Simulation summary

GGA-PBEsol predicts that Pt substituting for Ni in TiNiSi4 in P4/mmm (1 in 4) has a D(E) averaged from about 0.4 eV below to about 0.4 eV above E_F of 0.325 states/eV per atom.

GGA-PBE predicts that a SnGeO4(0 1 0) slab in P21212 (5.1 Å thick) has an IP of 7.40 eV.

DFT-LDA gives Ge_P in TiPBr in P3m1 (1 out of 9) (remark: doubtful: the moment doesn't fit the electron count, so bands are partly filled on this k-mesh) a total magnetization of the cell of 0.851 μB and a largest local spin magnetic moment μ_spin of 0.121 μB.

HSE predicts that a slab model of the (10-10) surface of Ti2O (approximately 10 Å thick, with Ag on the outermost Ti sites) (remark: doubtful: this k-mesh is coarse for a metal) has a work function Φ of 3.37 eV.

GGA-PBEsol gives a neutral vanadium-on-hafnium antisite in Hf2TiVO8 in P2/m (supercell of 24 atoms) a D(E) averaged from about 0.4 eV below to about 0.4 eV above E_F of 0.295 states/eV per atom, a spin polarisation near the Fermi level of 96.63 %, a total magnetization of the cell of 3 μB and a largest local spin magnetic moment μ_spin of 0.825 μB.

GGA-PBEsol gives Zr2Ir in I4/mcm a D(E) averaged from about 0.4 eV below to about 0.4 eV above E_F of 1.128 states/eV per atom.

GGA-PBEsol gives neutral V_Ta in Ba2AlTaO6 in P4/mmm (supercell of 40 atoms) a calculated largest energy gap near the Fermi level of 2.731 eV and a calculated energy gap between occupied and unoccupied states of 0.000 eV.

GGA-PBEsol predicts that InGa3Al2N6 in P-4m2 has a lattice constant a of 3.206 angstrom and a c of 13.62 angstrom.

r2SCAN+rVV10 gives a neutral Ga-on-Cu antisite (site 1 of 3) in Cu2InGaO4 in P-6m2 (48-atom cell, from the pure elements) (remark: doubtful: it includes the strain energy of another functional's geometry) a ΔE_f of -0.11 eV.

r²SCAN gives the (111) surface of Cr in Im-3m (4.1 Å film) a calculated E_gap of 0.00 eV. When bulk Cr (Im-3m) is measured, the band gap is 0 eV (a metal, no gap).

HSE06@PBE gives the (010) surface of orthorhombic ZnGeN2 in Pna21 (9.6 Å film) a calculated E_gap of 3.00 eV. As measured, ZnGeN2 (Pna21) has a band gap of 3.4 eV (vapor-liquid-solid grown, photoluminescence).

HSE predicts that B substituting for C (site 1 of 5) in SnSi4C5 in P3m1 (20% B) has a calculated energy gap between occupied and unoccupied states of 0.000 eV.

GGA-PBEsol gives ZrGeO4 in Cmmm a volume of 11.1 Å3/atom. Measurements on ZrGeO4 (I41/a) find a volume of 10.41 Å³/atom (diffraction).

GGA-PBE predicts that a Ga3AlAs4(0 1 0) slab in Cm (10.2 Å thick) has a mean nearest-neighbour (NN) spacing of 2.469 angstrom, a film thickness (nucleus to nucleus) of 8.548 angstrom and a shortest interatomic contact of 2.430 angstrom.

MACE-MPA-0 (machine-learned potential) gives SrCaBr3Cl in R3m a volume of 31.2 Å3/atom.

rSCAN gives C_N in BN in I-4m2 (1-in-16 doping, with -2% equibiaxial strain parallel to (001)) a calculated largest energy gap near the Fermi level of 4.271 eV and a calculated energy gap between occupied and unoccupied states of 0.000 eV. Measurements on undoped BN (hexagonal (α-BN), P63/mmc) find a band gap of 6.0 eV (approximate).